formula	space group	system	theory	remark	result	measured
Ti3NiRh2	P4/mmm	-	r²SCAN	-	lowest zone-center optical phonon frequency (negative if imaginary) 52.64 cm^-1	-
L11 PtAg	-	-	PBEsol	-	lowest zone-center optical phonon frequency (negative if imaginary) 80.21 cm^-1	-
CsAgH2I4	I422	-	r²SCAN	-	lowest zone-center optical phonon frequency (negative if imaginary) -67.72 cm^-1; average high-frequency dielectric constant 4.348; directionally averaged long-wavelength refractive index 2.085	-
MgCd5S2Te4	P3m1	at p = 3 GPa	HSE06	-	lowest zone-center optical phonon frequency (negative if imaginary) 17.61 cm^-1	-
BaLaIr2Ge6	Amm2	-	MACE-MPA-0 (machine-learned potential)	-	lowest zone-center optical phonon frequency (negative if imaginary) 67.02 cm^-1	-
Zr2VB4	Immm	ε_biax = +1.2% in the (001) plane	r²SCAN	-	lowest zone-center optical phonon frequency (negative if imaginary) 176.0 cm^-1	-
VSbO5	C2/c	-	HISS	-	lowest zone-center optical phonon frequency (negative if imaginary) 41.84 cm^-1	-
CaPb2SnTe4	P4/mmm	(001)-plane biaxial strain: +2.4%, cell clamped out of plane	PBEsol	-	lowest zone-center optical phonon frequency (negative if imaginary) -36.63 cm^-1	-
CuPS3	P42/mnm	+1.2% axial strain in the [001] direction	PBEsol	-	lowest zone-center optical phonon frequency (negative if imaginary) 39.19 cm^-1	-
MnRh2Al3	P4/mmm	ε_biax = -0.75% in the (001) plane	PBEsol	-	lowest zone-center optical phonon frequency (negative if imaginary) 125.8 cm^-1	-
ZrPt2S2Se4	C2/m	-	r2SCAN+D3(BJ)	-	lowest zone-center optical phonon frequency (negative if imaginary) -60.13 cm^-1	-
LiZrRuSb	F-43m	-	PET-OMAD-S (machine-learned potential)	-	lowest zone-center optical phonon frequency (negative if imaginary) 166.0 cm^-1; lattice thermal conductivity at room temperature, averaged over x, y and z 11.32 W/m-K; lattice thermal conductivity (κxx + κyy + κzz)/3 at room temperature with one isotope per element 12.01 W/m-K	-
NbAg4	I4/m	ε_biax = -2% in the (001) plane	HSE06	-	lowest zone-center optical phonon frequency (negative if imaginary) 116.8 cm^-1	-
Sc6RhP2	P-62m	-	PBEsol	-	lowest zone-center optical phonon frequency (negative if imaginary) 70.98 cm^-1	-
SrPdAg4	P-6m2	-	PBEsol	-	lowest zone-center optical phonon frequency (negative if imaginary) 58.38 cm^-1	-
rock-salt titanium monocarbide	Fm-3m	+1.5% axial strain in the [001] direction	r²SCAN	-	lowest zone-center optical phonon frequency (negative if imaginary) 472.5 cm^-1; phonon-induced electrical resistivity parallel to the basal plane at room temperature 12.10 micro-ohm cm; c-axis ρe-ph at room temperature 13.21 micro-ohm cm; electron-phonon interaction constant lambda 0.213; electron mean free path (EMFP) at room temperature 21.66 nm	unstrained TiC (Fm-3m): resistivity 51 μΩ cm (298 K)
Ba2Zn2BiSbF2	P4mm	-	vdW-DF-cx	doubtful	lowest zone-center optical phonon frequency (negative if imaginary) 39.83 cm^-1	-
α-germanium(IV) nitride	-	-	r²SCAN	-	lowest zone-center optical phonon frequency (negative if imaginary) 117.9 cm^-1; average high-frequency dielectric constant 4.782; directionally averaged long-wavelength refractive index 2.187; extraordinary minus ordinary refractive index -0.010	Ge3N4 (Fd-3m): refractive index 2.4 (Brillouin scattering combined with laser ultrasonics)
6H-lead(II) iodide	P3m1	-	r2SCAN+rVV10	-	lowest zone-center optical phonon frequency (negative if imaginary) 13.20 cm^-1	-
Ag3Ga3S3Te2Se	P31m	on the lattice of In3Ga3S3Te2Se	rVV10	-	lowest zone-center optical phonon frequency (negative if imaginary) -47.96 cm^-1	-
MoRh2	Immm	-	PBEsol	-	lowest zone-center optical phonon frequency (negative if imaginary) 142.8 cm^-1; electron-phonon interaction constant lambda 0.801; electron mean free path (EMFP) at room temperature 3.945 nm	-
BaCaAs2	P-6m2	-	PBEsol	-	lowest zone-center optical phonon frequency (negative if imaginary) 96.45 cm^-1	-
diphosphorus trisulfide	Pnma	-	r2SCAN+D3(BJ)	-	lowest zone-center optical phonon frequency (negative if imaginary) -106.4 cm^-1	-
Au3AsTe4	I-42m	-	r²SCAN	-	lowest zone-center optical phonon frequency (negative if imaginary) 23.65 cm^-1	-